Calculated properties

wulfenite (lead(II) molybdate)
functional: DFT (PBEsol)
remark: of the electrons alone, at long wavelengths
real part of the refractive index: 2.34
birefringence Δn: 0.105
lab value: refractive index = 2.26 (at 633 nm, lower of two principal indices), size of the birefringence = 0.121 (wulfenite, at 589 nm)

diamond (carbon)
functional: PBE0
remark: of the electrons alone, at long wavelengths
real part of the refractive index: 2.35
birefringence Δn: 0.000
lab value: refractive index = 2.42 (diamond, average index); C (graphite, P63/mmc): size of the birefringence = 0.5 (single crystal)

YAG (Y3Al5O12) (Ia-3d)
functional: r²SCANh
remark: of the electrons alone, at long wavelengths
real part of the refractive index: 1.82
birefringence Δn: 0.000
lab value: refractive index = 1.801 (single crystal, at 1970 nm)

cubic scandium(III) oxide (Ia-3, cubic)
functional: HSEsol
remark: of the electrons alone, at long wavelengths
real part of the refractive index: 1.99
birefringence Δn: 0.000
lab value: refractive index = 1.964 (cubic)

alpha-gallium(II) telluride
functional: revPBE
remark: it relaxed far from the starting structure; of the electrons alone, at long wavelengths
real part of the refractive index: 2.40
birefringence Δn: 1.08

CdCl2-type nickel diiodide, using the Hubbard-U-corrected r2SCAN-rVV10 structure
functional: r²SCAN+U+rVV10 with independent particles and HSE06's gap, at long wavelengths
real part of the refractive index: 2.39
birefringence Δn: 0.0937

monocalcium gallate (Pna21, orthorhombic), at the r2SCAN+D4 geometry
functional: r2SCAN meta-GGA
remark: of the electrons alone, at long wavelengths
real part of the refractive index: 1.82
birefringence Δn: 0.0435
lab value: CaGa2O4 (phase not stated): refractive index = 1.751 (at 589 nm, least principal value)

langasite-type catangasite
functional: r2SCAN meta-GGA
remark: of the electrons alone, at long wavelengths
real part of the refractive index: 1.81
birefringence Δn: 0.0683